Computed values

1. trigonal Sn5Ge11 (P3m1): PET-OMat-S (machine-learned potential) formation energy per atom 0.05 eV atom⁻¹
2. Ba2TiRuO6 (Amm2), +1.5% biaxial strain in the (001) plane: MACE-MPA-0 (machine-learned potential) E_strain 5.252 meV atom⁻¹, mean in-plane normal stress in the tension-positive convention 4.085 GPa
3. tetragonal Sn3MgO4 (P4mm): DFT-LDA volume 16.6 A^3/atom
4. inverse spinel magnesium gallate (Imma), uniaxially strained by +1.5% along [001]: DFT (PBEsol) E_strain 1.182 meV atom⁻¹, longitudinal stress in uniaxial tension (+) or compression (−) 2.663 GPa
5. orthorhombic BeVMn (Ama2): DFT (PBEsol) a 7.275 Å, lattice constant b 7.681 Å, unit-cell parameter c 4.473 Å, density ρ 6.106 g cm⁻³, mean nearest-neighbour distance 2.308 Å, minimum first-shell distance around Mn 2.198 Å
6. ErGa3 (Pm-3m): MACE-MPA-0 (machine-learned potential) volume 19.2 A^3/atom; vs measured: volume = 18.67 Å³/atom (diffraction)
7. orthorhombic Mn7CoCr4O16 (C222): PBE+U a 8.331 Å, lattice constant b 8.951 Å, unit-cell parameter c 8.529 Å
8. hexagonal Cu3Ge (copper germanide) (P-6m2), +1.5% (0001) biaxial strain, out-of-plane dimension fixed: DFT (PBE) density of states within about 0.2 eV of the Fermi energy 0.300 states/eV per atom, Fermi velocity averaged over the Fermi surface 9.836 10⁵ m/s, mean in-plane normal stress in the tension-positive convention 3.304 GPa
9. monoclinic InGa2AsBi2 (Cm): SCAN (remark: doubtful: it includes the strain energy of another functional's geometry) formation energy per atom -0.10 eV atom⁻¹
10. TeMoO6 (P21/m), on the lattice of WMoO6: rev-vdW-DF2 (remark: doubtful) density of states within about 0.4 eV of the Fermi energy 0.153 states/eV per atom
11. Sn3Ge5 (P3m1), +1% biaxial strain in the (0001) plane: GFN1-xTB (tight binding) E_strain 1.875 meV atom⁻¹, mean in-plane normal stress in the tension-positive convention 1.088 GPa
12. tetragonal Li2Ni2CS (P4mm): DFT (PBEsol) density of states within about 0.2 eV of the Fermi energy 0.417 states/eV per atom
13. trigonal Co2NiSi6 (P-3m1): DFT (PBE) density of states within about 0.2 eV of the Fermi energy 0.228 states/eV per atom
14. YScO3 (P63/mmc), +1.2% biaxial strain in the (10-10) plane: DFT (PBE) E_strain 2.667 meV atom⁻¹, mean in-plane normal stress in the tension-positive convention 2.695 GPa
15. monoclinic cesium dihydrogen phosphate (P21/m): DFT (PBE) a 4.954 Å, lattice constant b 6.451 Å, unit-cell parameter c 7.996 Å, density ρ 3.107 g cm⁻³, mean nearest-neighbour distance 1.486 Å, ∠(a, c) of the conventional cell 106.0 °; vs measured: a = 7.899, b = 6.325, c = 4.89 Å (200 K, experimental value quoted from Frazer et al., on the paper's own axes), density = 3.2 g/cm³ (monoclinic)
16. tetragonal BaSrTi2O6 (BST50) (P4mm), uniaxial ε_[100] = +2.4%, ε⊥ = 0: rigid-ion Morse (force field) frequency of the lowest Γ-point optical mode (negative values denote imaginary frequencies) 110.6 1/cm
17. monoclinic Pt2PdSi (P21/m), lattice fixed to that of Pt2GeSi: DFT (PBE) density of states within about 0.2 eV of the Fermi energy 0.481 states/eV per atom
18. monoclinic Ag5CuSn2 (Pm), uniaxially strained by +1.5% along [100]: DFT (PBE) volume 18.7 A^3/atom
19. monoclinic Hg4Se3Te (Cm): PET-MAD-S 1.6 (machine-learned potential) formation energy per atom -0.24 eV atom⁻¹
20. Cd2SiMoO7 (Cm): DFT (PBEsol) B0 97 GPa
21. trigonal Cu2InAlO4 (P-3m1): PW91 (remark: doubtful) direction-averaged hole mass mh (harmonic mean) 3.462 mₑ
22. trigonal HgMg2Se3 (P-3m1): RPBE formation energy per atom -0.70 eV atom⁻¹
23. HfTe2, sheet: r2SCAN meta-GGA frequency of the lowest Γ-point optical mode (negative values denote imaginary frequencies) 87.62 1/cm
24. tetragonal Mg2PdZn (P4/mmm), uniaxially strained by +1% along [001]: DFT (PBEsol) a 3.198 Å, unit-cell parameter c 6.397 Å, density ρ 5.593 g cm⁻³, mean nearest-neighbour distance 2.745 Å, minimum first-shell distance around Pd 2.720 Å, distance from Pd to its farthest first-shell neighbor 2.720 Å